crystal; space group; case; theory; remark; result; experimental value
CsCl-type titanium aluminide; -; -; r2SCAN+rVV10; -; calculated band gap 0.00 eV; TiAl (P4/mmm): band gap = 0 eV (metallic, no gap)
SrPb5S6; C2/m; at 1.5 gigapascals; DFT-HSE06; without LO-TO splitting; maximum zone-center phonon frequency (no LO-TO splitting) 246 cm⁻¹; -
Fe3GaAl2; P4/mmm; -; PET-OMat-S (machine-learned potential); -; "VRH shear modulus G 71.32 GPa; E_Hill 187.2 GPa; C11 209.3 GPa; C12 143.7 GPa; C13 145.2 GPa; C33 210.8 GPa"; -
Zn3PtSn8; Pm-3m; -; DFT-r2SCAN; -; formation energy from the elements 0.03 eV per atom; -
lead hafnate; R3m; under biaxial strain of -1.5% in the (0001) plane; DFT-r2SCAN; -; "elastic strain energy 6.479 meV/atom; half-trace of the in-plane stress tensor (compression negative) -4.696 GPa"; -
HfFe5; F-43m; at 7.5 GPa; DFT-r2SCAN; -; magnetic moment 1.94 μB/atom; -
silver gallium sulfide; P3m1; -; DFT (LDA); -; formation energy from the elements -0.48 eV per atom; AgGaS2 (I-42d): formation enthalpy = -302.8 kJ/mol, or -0.7846 eV/atom (298 K, EMF)
CdZn2HgSeTe3; Cm; -1% biaxial strain in the (001) plane; DFT-HSE06; -; "longest Te–neighbour distance in the first coordination sphere 2.816 Å; ε_zz (z normal to the (001) plane) 1.187 %"; -